{"compound": "ordered Hf₀.₅Zr₀.₅Se₅", "space_group": "Amm2, No. 38", "method": "PET-OMAD-S+D3(BJ) (machine-learned potential)", "volume [Å³ per atom]": 23.4}
{"compound": "SICl", "space_group": "P1, No. 1", "method": "LDA", "volume [Å³ per atom]": 30.5}
{"compound": "BaMgOPo", "space_group": "P6₃mc, No. 186", "system": "(0001) biaxial strain, ε = +3%", "method": "r²SCAN", "volume [Å³ per atom]": 29.7}
{"compound": "ordered InP₀.₂₅As₀.₅Sb₀.₂₅", "space_group": "I4̄, No. 82", "method": "PBEsol", "volume [Å³ per atom]": 28.9}
{"compound": "Ti₆NbMoC₄", "space_group": "R3m, No. 160", "method": "HSE06", "volume [Å³ per atom]": 12.9}
{"compound": "V₃PtB₄", "space_group": "Pmmm, No. 47", "method": "r²SCAN", "volume [Å³ per atom]": 9.4}
{"compound": "TaTi₃Si₂Ge₂", "space_group": "Pm, No. 6", "method": "SevenNet-0 (machine-learned potential)", "volume [Å³ per atom]": 15.5}
{"compound": "MgHg3S3Te", "space_group": "Pmn21", "method": "PBEsol", "volume [Å³ per atom]": 26.7}
{"compound": "ordered Cs₀.₅K₀.₂₅Rb₀.₂₅CaSb", "space_group": "I4mm, No. 107", "system": "uniaxially strained by -0.5% along [100]", "method": "r²SCAN", "volume [Å³ per atom]": 41.9}
{"compound": "zinc blende beryllium monoxide", "method": "WC", "volume [Å³ per atom]": 6.8, "measured": "BeO (P63mc): volume = 6.90 Å³/atom (diffraction)"}
{"compound": "ordered Ga₀.₂Al₀.₈As₀.₆P₀.₄", "space_group": "R3m, No. 160", "method": "LDA", "volume [Å³ per atom]": 21.3}
{"compound": "ordered Ga₀.₂₅Al₀.₇₅As₀.₅P₀.₂₅Sb₀.₂₅", "space_group": "Cm, No. 8", "method": "PET-OMat-S (machine-learned potential)", "volume [Å³ per atom]": 24.4}